Computed values

Formula & Space group & System & observed & Functional & Result \\
\hline
WMn2Pt intermetallic & P4/mmm, #123 & - & - & MACE-MPA-0 (machine-learned potential) & highest zone-centre vibration of the computed cell 247.0 cm⁻¹ \\
copper(I) chromite (CuCrO2) & Cmcm, #63 & -1.5% [100] uniaxial strain & CuCrO2 (R-3m): ordered moment = 2.8 μB (for Cr, give or take 0.2, the largest moment of an elliptical helix, at 5 K, by neutron diffraction, on a single crystal) & r2SCAN & highest zone-centre vibration of the computed cell 743.6 cm⁻¹; largest spin moment on one atom 2.545 μB; energy relative to the unstrained cell 1.721 meV/atom; uniaxial stress, positive in tension -3.413 GPa \\